DFT results

NbW7 intermetallic [R-3m], neutral Nb-site vacancy (V(Nb)), 32-atom cell
functional: r2SCAN+D3(BJ)+SOC
density of states within about 0.4 eV of the Fermi level: 0.427 states/eV per atom

SrZn2P2 [I4/mmm]
functional: PBEsol+U
computed band gap: 0.3 eV
experimental value: SrZn2P2 (P-3m1): band gap = 1.7 eV (powder, diffuse reflectance)

magnesium carbide (MgC2) [P42/mnm], Be dopant on a C site (Be(C)), 1 in 32
functional: HSE
lattice constant a: 4.020 Å
lattice constant c: 4.866 Å
mean distance from the doped site to its nearest neighbour: 1.640 Å
change in volume per atom: 2.849 %

calcium aluminum oxide (Ca3Al2O6) [I4/mmm]
functional: GGA-PBEsol
hole mass (harmonic mean over directions): 1.011 m_e
shear modulus (Hill average): 74.94 GPa
Young's modulus (Hill average): 191.6 GPa
elastic constant C11: 221.3 GPa
elastic constant C12: 167.9 GPa
experimental value: Ca3Al2O6 (Pa-3): Young's modulus = 145 GPa

Fe5Ir intermetallic [P4/mmm], (101)-oriented surface, 8.0 Å film
functional: r²SCAN
density of states within about 0.2 eV of the Fermi level: 0.631 states/eV per atom
spin polarisation near the Fermi level: -44.67 %
largest spin moment on one atom: 3.306 μB

Ga4In3AsSb6 [Cm], neutral In-on-Sb antisite (In(Sb)) (site 1 of 6), 42-atom cell
functional: GGA-PBEsol
remark: doubtful
net spin moment of the cell: 0.297 μB
largest spin moment on one atom: 0.031 μB

NiAs-type AlAs, Fe dopant on an Al site (Fe(Al)), 1 in 18
functional: MACE-MPA-0 (machine-learned potential)
substitution energy: 0.8 eV

tantalum silicide (TaSi2) [P3212], Co dopant on a Ta site (Co(Ta)), 1 in 9
functional: MACE-MPA-0 (machine-learned potential)
substitution energy: 1.9 eV

titanium cobalt platinum silicide (Ti4CoPt3Si4) [Pm]
functional: r2SCAN+rVV10
density of states within about 0.4 eV of the Fermi level: 0.523 states/eV per atom

strontium copper chromium sulfide (SrCuCrS3) [P21/m]
functional: r²SCAN
largest spin moment on one atom: 2.905 μB

zirconium oxide (ZrO2), (110) slab, about 7 Å thick, with Se for the outermost O
functional: mBEEF
electron affinity: 4.8 eV

TaPt2 intermetallic [Immm], neutral Ta-site vacancy (V(Ta)), 27-atom cell
functional: HSE
density of states within about 0.4 eV of the Fermi level: 0.418 states/eV per atom

Zr4Sb2AsP [P-3m1], (11-20)-oriented surface, 5.7 Å film
functional: GGA-PBEsol
computed band gap: 0.0 eV

In3NAsSb [Cm]
functional: r²SCAN
lattice constant a: 13.85 Å
lattice constant b: 4.123 Å
lattice constant c: 5.837 Å
density: 6.090 g/cm³
mean distance to the nearest neighbour: 2.372 Å
β of the conventional cell: 114.7 °

YZnIn2 [P4/mmm], neutral Y-on-In antisite, 32-atom cell
functional: HSE
density of states within about 0.4 eV of the Fermi level: 0.351 states/eV per atom

Pt3AgCu2Al2 intermetallic [Pmmm], Cd dopant on a Cu site (Cd(Cu)), 1 in 8
functional: GGA-PBEsol
substitution energy: 0.6 eV